Q: What does MACE-MPA-0 (machine-learned potential) give for CdSn3Zn2O6 in P4mm (remark: doubtful: it includes the strain energy of another functional's geometry)?
A: The energy of formation is -1.20 eV per atom.

Task: estimate the SCAN result for L10 CoPd.
Answer: density of states within about 0.2 eV of the Fermi level 0.774 states/eV per atom, spin polarisation near the Fermi level -64.91 % and largest spin moment on one atom 2.106 μB
When CoPd (alloy, Fm-3m) is measured, the ordered moment is 2 μB (for Co, neutron diffuse scattering).

Q: What does MACE-MPA-0 (machine-learned potential) give for InMn2O6Sc in P-3m1, no. 164 (remark: without LO-TO splitting)?
A: The top optical phonon is 667 cm⁻¹.

Q: What does vdW-DF-cx give for AsAuCa in P6_3/mmc, no. 194 (-1% (10-10) biaxial strain)?
A: The lowest optical phonon at the zone centre (negative if imaginary) is -50.31 cm⁻¹.

Q: What does DFT (LDA) give for defect chalcopyrite Al2CdTe4 in I-4, no. 82?
A: The static permittivity is 10.9.

Task: estimate the DFT-r2SCAN result for La2NP in P4/mmm, no. 123.
Answer: shear modulus (Hill average) 57.22 GPa, Young's modulus (Hill average) 142.2 GPa, elastic constant C11 162.4 GPa, elastic constant C12 61.77 GPa, elastic constant C13 47.28 GPa and elastic constant C33 192.8 GPa

Q: What does AM05+SOC give for Ge3Ni4Si in Pm, no. 6 ([001], [010] shear strain component = +2.4%)?
A: The density of states within about 0.2 eV of the Fermi level is 0.291 states/eV per atom.

Q: What does PBE+U give for Cd2O6ScV in Cmc2_1, no. 36?
A: The lattice constant a is 9.024 Å, the lattice constant b is 10.80 Å and the lattice constant c is 5.609 Å.

Task: estimate the PET-OMAD-S (machine-learned potential) result for GaInTe3 in P6_3/mmc, no. 194.
Answer: energy of formation -0.08 eV per atom

Q: What does MACE-MPA-0+D3(BJ) (machine-learned potential) give for GaIn3Sb4 in P-43m, no. 215 (remark: without LO-TO splitting)?
A: The top optical phonon is 198 cm⁻¹.

Task: estimate the DFT-PBEsol result for CaCu5-type LaCo5 in P6/mmm (-2% biaxial strain in the (0001) plane).
Answer: lattice constant a 4.844 Å, lattice constant c 3.996 Å, density 8.867 g/cm³, mean distance to the nearest neighbour 2.490 Å, shortest distance from La to its first shell of neighbours 2.797 Å and longest distance from La to its first shell of neighbours 3.140 Å
In the lab, unstrained LaCo5 (CaCu5 type, P6/mmm) shows a density of 7.983 g/cm³ (X-ray density). In the lab, unstrained LaCo5 (P6/mmm) shows a = 5.12, c = 3.98 Å.

Task: estimate the DFT-PBE result for Co2Hg3Cd in Cmmm.
Answer: largest spin moment on one atom 1.160 μB